Simulation summary

r²SCAN predicts that the hafnium vanadium molybdenum silicide Hf2VMo3Si3 (Amm2) has a density of 9.215 g/cm^3, an average nearest-neighbour interatomic distance of 2.562 Å, a lattice constant a of 3.351 Å, a unit-cell edge length b of 11.99 Å, a lattice parameter c of 6.994 Å and an average distance from Hf to its 11 nearest neighbors of 2.864 Å. r²SCAN predicts that Y3Sc5C2N2S4 (Cm) has a density of 4.314 g/cm^3, an average nearest-neighbour interatomic distance of 2.429 Å, a lattice constant a of 12.23 Å, a unit-cell edge length b of 7.004 Å, a lattice parameter c of 7.268 Å and a β (conventional cell) of 123.8 deg. r²SCAN gives the Au-Cu-Ga compound Au2CuGa2 (Fmm2) a density of 12.37 g/cm^3, an average nearest-neighbour interatomic distance of 2.532 Å and an average distance from Au to its 10 nearest neighbors of 2.798 Å. r²SCAN gives the Mg-Cd-Y-Ag compound MgCd5Y3Ag3 (Imm2) a density of 7.522 g/cm^3, an average nearest-neighbour interatomic distance of 3.000 Å, a lattice constant a of 4.964 Å, a unit-cell edge length b of 14.92 Å, a lattice parameter c of 7.015 Å and an average distance from Mg to its 8 nearest neighbors of 3.060 Å. r²SCAN gives Al2Ga3Sb3Se3 (Pmm2) a density of 4.615 g/cm^3, an average nearest-neighbour interatomic distance of 2.469 Å, a lattice constant a of 4.182 Å, a unit-cell edge length b of 12.42 Å, a lattice parameter c of 5.997 Å and an average distance from Al to its 4 nearest neighbors of 2.586 Å. r²SCAN gives Sr2La2MgIn3 (R3m) a density of 5.269 g/cm^3, an average nearest-neighbour interatomic distance of 3.416 Å, a lattice constant a of 5.675 Å, a lattice parameter c of 27.86 Å, an average distance from La to its 8 nearest neighbors of 3.482 Å and an average distance from Sr to its 8 nearest neighbors of 3.480 Å. HSE gives BiSbGe2O7 (C2) a density of 6.133 g/cm^3, an average nearest-neighbour interatomic distance of 1.828 Å, a lattice constant a of 7.227 Å, a unit-cell edge length b of 9.185 Å, a lattice parameter c of 4.861 Å and a β (conventional cell) of 99.34 deg. r²SCAN predicts that In6Ga2NAs7 (P1) has a density of 6.139 g/cm^3, an average nearest-neighbour interatomic distance of 2.435 Å, a lattice constant a of 7.097 Å, a unit-cell edge length b of 7.168 Å, a lattice parameter c of 7.267 Å and a mean Ga NN distance of 2.046 Å. r²SCAN gives Ba4Ru4As3P (I4mm) a density of 5.816 g/cm^3, an average nearest-neighbour interatomic distance of 2.691 Å, a lattice constant a of 5.888 Å, a lattice parameter c of 19.92 Å, an average distance from P to its 4 nearest neighbors of 2.320 Å and an average distance from As to its 4 nearest neighbors of 2.442 Å. r²SCAN gives the Hf-Fe-Co-Zn compound Hf8FeCoZn2 (I4/mmm) a density of 12.45 g/cm^3, an average nearest-neighbour interatomic distance of 2.822 Å, a lattice constant a of 4.521 Å, a lattice parameter c of 21.84 Å, an average distance from Fe to its 8 nearest neighbors of 2.751 Å and an average distance from Co to its 8 nearest neighbors of 2.751 Å. r²SCAN predicts that Mg4SnSe2STe2 (Pm) has a density of 4.671 g/cm^3, an average nearest-neighbour interatomic distance of 2.786 Å, a lattice constant a of 6.981 Å, a unit-cell edge length b of 4.033 Å, a lattice parameter c of 16.86 Å and a β (conventional cell) of 97.98 deg. r²SCAN gives HfZr5C4N2 (C2/m) a density of 7.767 g/cm^3, an average nearest-neighbour interatomic distance of 2.311 Å, a lattice constant a of 17.12 Å, a unit-cell edge length b of 3.296 Å, a lattice parameter c of 5.711 Å and a β (conventional cell) of 109.5 deg. HSE gives the tin cadmium mercury selenide SnCdHg2Se4 (I-42m) a density of 6.246 g/cm^3, an average nearest-neighbour interatomic distance of 2.706 Å, a lattice constant a of 6.337 Å, a lattice parameter c of 12.55 Å, an average distance from Hg to its 4 nearest neighbors of 2.698 Å and an average distance from Cd to its 4 nearest neighbors of 2.673 Å. HSE predicts that Zn2SiGeP4 (I-4) has a density of 3.764 g/cm^3, an average nearest-neighbour interatomic distance of 2.296 Å, a lattice constant a of 5.439 Å, a lattice parameter c of 10.60 Å, an average distance from Si to its 4 nearest neighbors of 2.256 Å and an average distance from Ge to its 4 nearest neighbors of 2.330 Å. GGA-PBEsol predicts that the W-Nb-Mo-Pt compound W6Nb3Mo3Pt4 (Fmm2) has a density of 16.26 g/cm^3, an average nearest-neighbour interatomic distance of 2.761 Å, a lattice constant a of 7.976 Å, a unit-cell edge length b of 8.059 Å, a lattice parameter c of 15.57 Å and an average distance from Mo to its 12 nearest neighbors of 2.800 Å. r²SCAN predicts that the Ca-Ta-Ni-Pd compound Ca2Ta2Ni11Pd (I4/mmm) has a density of 9.409 g/cm^3, an average nearest-neighbour interatomic distance of 2.568 Å, a lattice constant a of 5.335 Å, a lattice parameter c of 14.81 Å, an average distance from Pd to its 12 nearest neighbors of 2.620 Å and an average distance from Ni to its 12 nearest neighbors of 2.655 Å. r²SCAN gives MgIn2Y3Zn3 (Amm2) a density of 5.958 g/cm^3, an average nearest-neighbour interatomic distance of 2.867 Å, a lattice constant a of 4.356 Å, a unit-cell edge length b of 12.59 Å, a lattice parameter c of 7.289 Å and an average distance from Mg to its 12 nearest neighbors of 3.135 Å. r²SCAN gives Co2NiPd2Si10 (Immm) a density of 5.371 g/cm^3, an average nearest-neighbour interatomic distance of 2.324 Å, a lattice constant a of 3.835 Å, a unit-cell edge length b of 5.640 Å, a lattice parameter c of 19.16 Å and an average distance from Ni to its 8 nearest neighbors of 2.339 Å. r2SCAN+D3(BJ) predicts that Al3GaS4I4 (Cm) has a density of 3.671 g/cm^3, an average nearest-neighbour interatomic distance of 2.348 Å, a lattice constant a of 10.28 Å, a unit-cell edge length b of 7.633 Å, a lattice parameter c of 9.067 Å and a β (conventional cell) of 90.22 deg. r2SCAN+D3(BJ) predicts that VOBr2I (C2/m) has a density of 4.758 g/cm^3, an average nearest-neighbour interatomic distance of 2.215 Å, a lattice constant a of 13.48 Å, a unit-cell edge length b of 3.589 Å, a lattice parameter c of 11.53 Å and a β (conventional cell) of 117.8 deg. r²SCAN gives W3Si5Ge (C2) a density of 10.35 g/cm^3, an average nearest-neighbour interatomic distance of 2.563 Å, a lattice constant a of 4.622 Å, a unit-cell edge length b of 7.990 Å, a lattice parameter c of 6.644 Å and a β (conventional cell) of 90.30 deg. r²SCAN predicts that the rubidium palladium hydride Rb2PdH4 (P42/mnm) has a density of 3.177 g/cm^3, an average nearest-neighbour interatomic distance of 2.027 Å, a lattice constant a of 5.863 Å, a lattice parameter c of 8.557 Å and an average distance from Rb to its 8 nearest neighbors of 2.990 Å. In experiments on it, a = 5.827, c = 8.495 Å. HSE gives Rb3K2CuAs2 (R-3m) a density of 3.402 g/cm^3, an average nearest-neighbour interatomic distance of 3.070 Å, a lattice constant a of 5.866 Å, a lattice parameter c of 26.93 Å and a mean As NN distance of 2.345 Å. GGA-PBEsol gives CuAgSn2Zn2Mn2Se8 (C2) a density of 5.360 g/cm^3, an average nearest-neighbour interatomic distance of 2.474 Å, a lattice constant a of 8.225 Å, a unit-cell edge length b of 11.73 Å, a lattice parameter c of 8.230 Å and a β (conventional cell) of 90.08 deg.